First-principles data

PW91 run on MgScGaSnN4 in Pm, +1.2% biaxial strain in the (100) plane finished: calculated smallest direct gap = 1.061 eV
HSE06 run on titanium zirconium oxide TiZr3O8 in P2/m finished: calculated smallest direct gap = 4.066 eV
LDA run on NiPS3 in C2/m, under +6.75% shear between [100] and [010] (remark: doubtful: the gap is so narrow that the bands may be crossed or inverted) finished: calculated smallest direct gap = 0.378 eV [experimental value: unstrained NiPS3 (monoclinic layered, C2/m): band gap = 1.8 eV (single crystal, spectroscopic ellipsometry)]
PBE+D3(BJ) run on tungsten molybdenum selenide WMoSe4 in P-6m2, under +2.4% shear between [1-100] and [11-20] finished: calculated smallest direct gap = 1.328 eV [experimental value: unstrained WMoSe4 (alloy, P63/mmc): smallest direct gap = 1.56 eV (optical absorption at room temperature)]
PBE run on cesium bismuth tantalum chloride Cs4BiTaCl12 in P-3m1 finished: calculated smallest direct gap = 1.449 eV
HSE06 run on GaAl7N4P4 in Pm, under +3% shear between [010] and [001] (remark: doubtful: the step to a band edge, which was taken from another method's bands, may not hold here) finished: calculated smallest direct gap = 0.418 eV
HSE06@PBE run on Zn2SSe in P3m1, under biaxial strain of +4.5% in the (0001) plane finished: calculated smallest direct gap = 2.353 eV
RPBE run on GaInSTe in Pmn21, +3% axial strain in the [100] direction finished: calculated smallest direct gap = 0.893 eV